Computed values

Formula & Symmetry & Case & Functional & Result & measured \\
\hline
trigonal Pt-Ag-Cu compound Pt3Ag2Cu & P-3m1, no. 164 & +2% [11-20] uniaxial strain & DFT (PBEsol) & average DOS within approximately ±0.2 eV of the Fermi level 0.428 states/eV per atom; strain energy per atom 4.314 meV atom⁻¹; axial stress under uniaxial loading (tensile positive) 4.378 GPa & - \\
cubic Co-Fe-Al compound Co2FeAl & Fm-3m, no. 225 & biaxially strained by -2% in the (001) plane & HSE06 hybrid DFT & average DOS within approximately ±0.2 eV of the Fermi level 0.225 states/eV per atom; spin polarization near the Fermi level 25.40 %; max. atomic spin moment ms 3.156 μB; strain energy per atom 7.179 meV atom⁻¹; mean in-plane stress σ∥ (positive = tensile) -5.971 GPa & CoFe0.5Al0.5 (Pm-3m): ordered moment 2.68 μB (film, 10 nm, for Fe, 300 K, XMCD sum rules) \\